vdW-DF-cx gives delafossite CuGaO2 (R-3m) (remark: without LO-TO splitting) a highest optical phonon frequency at Γ of 693 cm^-1. Experimentally, CuGaO2 (R-3m) has a highest zone-centre phonon of 729 cm⁻¹ (rhombohedral delafossite, Raman spectroscopy).
DFT (PBEsol) predicts that NaTiSe2 (No. 166) has a volume of 20.3 Å3/atom.
DFT (LDA) gives InAl2PAs2 (No. 119) (+1.5% equibiaxial strain in (001), other strain components zero) a conduction-band effective mass of 0.09 mₑ.
PET-MAD-S 1.6 (machine-learned potential) predicts that HfSiC2 (No. 115) has a volume of 12.9 Å3/atom.